1. NaSc3S4 (space group R-3m): DFT-PBEsol shear modulus 42 GPa, Young's modulus 107 GPa
2. Ca4HoAl15 (space group R-3m, rhombohedral): DFT-PBEsol bulk modulus 66 GPa
3. Pb2Te7O16 (space group P3, trigonal): DFT-HSE06 calculated least direct gap 4.47 eV, density 5.09 g/cm³
4. Zn4Sb2IBr (space group I-42m, tetragonal): a learned potential, on a structure that the potential relaxed and DFT didn't volume by a learned potential, on a structure that it relaxed and DFT didn't 28.97 Å³ per atom, formation energy by a learned potential, on a structure that it relaxed and DFT didn't -0.340 eV per atom, energy above rivals by a learned potential, on a structure that it relaxed and DFT didn't 55 meV per atom
5. Hf6ON2 (space group P-31m, trigonal): DFT-r2SCAN volume 15.3 Å³/atom
6. NaZrSe2 (space group R-3m, rhombohedral): DFT-r2SCAN width of the clear window above the lowest plasmon 0.45 eV, width of the hyperbolic range of photon energy 1.00 eV, chroma C* 15, lightness L* 58, redness a* -14, yellowness b* 2
7. BiTiSe2 (space group R-3m): r2SCAN+rVV10 (remark: the magnetic order is undecided) net magnetic moment 0.00 μB/atom
8. CsCuO (space group Pnma), temperature: 300: Boltzmann equation in PET-MAD, on a structure that the potential relaxed and DFT didn't mean lattice thermal conductivity at 300 K by the Boltzmann equation in a learned potential 1.02 W/(m K), lattice thermal conductivity in its best direction at 300 K by the Boltzmann equation in a learned potential 1.96 W/(m K), lattice thermal conductivity in its worst direction at 300 K by the Boltzmann equation in a learned potential 0.53 W/(m K), ratio of the best direction's lattice thermal conductivity to the worst's at 300 K by the Boltzmann equation in a learned potential 3.66, mean lattice thermal conductivity with one isotope of each element at 300 K by the Boltzmann equation in a learned potential 1.03 W/(m K), mean width of the phonons, as a share of their frequency, at 300 K by the Boltzmann equation in a learned potential 6.98 %
9. LaTaO4 (space group P2/c, monoclinic): DFT-r2SCAN volume 13.8 Å³/atom; vs measured: LaTaO4 (Cmc21): volume = 13.72 Å³/atom (diffraction)
10. PtTe5 (space group P-3m1, trigonal): r2SCAN+rVV10 formation energy -0.15 eV/atom
11. NdOs3IrSb12 (13-41) surface (space group R-3, rhombohedral): DFT-r2SCAN (remark: may be polar) surface energy 1.14 J/m2
12. Mg6AsP3 (space group Ia-3): DFT-r2SCAN shear modulus 35 GPa, Young's modulus 87 GPa
13. CaMn(CO3)2 (space group P-3): r2SCAN+U bulk modulus 41 GPa
14. Bi6CdTe4 (space group R-3m), (0001) surface: r2SCAN+rVV10 surface energy 0.22 J/m2
15. BaSr2Ge3O9 (001) surface (space group P-1, triclinic): DFT-r2SCAN surface energy 0.41 J/m2
16. InGeF6 (space group R-3, rhombohedral): r2SCAN+rVV10 formation energy -2.54 eV/atom